First-principles data

BiK$_{2}$NaO$_{4}$ [P2/c, monoclinic] | HSE06 hybrid DFT | calculated band gap: 2.72 eV
CsAlS3 [P21/c] | r2SCAN+rVV10 | crystal density: 3.04 g/cm^3 | energy above the lowest-energy combination of other phases: 21 meV/atom | crystal binding energy relative to isolated atoms: 3.97 eV/atom
Au$_{3}$O$_{6}$Sc [R$\bar{3}$m, rhombohedral], Cr atom occupying an Au lattice site (CrAu) | derived from HSE06, and from the study of a defect (r2SCAN, against HSE06's band edges) | absolute energy offset of the chromium acceptor level from the closer of the valence and conduction band edges: 0.64 eV
MnO$_{11}$P$_{4}$ [Cmme, orthorhombic] | r2SCAN+U+rVV10 | average volume per atom: 15.1 Å3/atom; vs experimental value: MnO11P4 (P-1): volume = 12.91 Å³/atom (diffraction)
Bi$_{2}$O$_{13}$Zr$_{5}$ [P$\bar{1}$, triclinic] | r2SCAN meta-GGA | shear modulus of elasticity: 82 GPa | Young's modulus: 215 GPa
BaFeO$_{4}$ [Pnma, orthorhombic] | r2SCAN+U | calculated E$_{g}$^dir: 1.94 eV
CdMg$_{2}$S$_{2}$Se [Cmc2$_{1}$, orthorhombic] | HSEsol | calculated band gap: 3.34 eV
In$_{6}$O$_{8}$RuSi$_{2}$ [Fm$\bar{3}$m, cubic] | r2SCAN meta-GGA | crystal density: 6.43 g/cm^3 | energy above the lowest-energy combination of other phases: 155 meV/atom | crystal binding energy relative to isolated atoms: 4.81 eV/atom
AlCuMg$_{2}$Se$_{4}$ [I$\bar{4}$2m, tetragonal] | GGA-PBEsol | shear modulus of elasticity: 20 GPa | Young's modulus: 53 GPa
Ag$_{3}$CrF$_{6}$ [C2/c, monoclinic] | r2SCAN meta-GGA (remark: the magnetic order is undecided) | magnetic moment per atom: 0.30 μB per atom
AlAsCdGaS$_{2}$SbZn(100) surface [P2$_{1}$, monoclinic] | r2SCAN meta-GGA | valence band maximum below the vacuum level: 5.26 eV
As$_{2}$BaCo$_{2}$O$_{8}$ [R$\bar{3}$, rhombohedral] | r2SCAN+U | crystal density: 5.19 g/cm^3 | energy above the lowest-energy combination of other phases: -28 meV/atom